{"formula": "Sn4Pt", "sg": "Ccce, orthorhombic", "case": "+0.5% equibiaxial strain in (001)", "xc": "PBEsol", "volume [Å³/atom]": 23.5, "experiment": "unstrained Sn4Pt (Ccce): volume = 23.39 Å³/atom (diffraction)"}
{"formula": "Mo2SSe3", "sg": "P3m1, trigonal", "xc": "PBE+D3(BJ)", "hole mass (harmonic mean over directions) [m_e]": 0.887}
{"formula": "WO3 (tungsten trioxide)", "sg": "P1, triclinic", "case": "-2.25% equibiaxial strain in (001)", "xc": "PBE", "remark": "doubtful", "electron effective mass [m_e]": 2.23, "experiment": "unstrained WO3 (P21/c): electron mass = 0.9 m_e (298 K, approximate value)"}
{"formula": "Ni5Ir2CoSi8", "sg": "Pm, monoclinic", "xc": "r²SCAN", "volume [Å³/atom]": 12.5}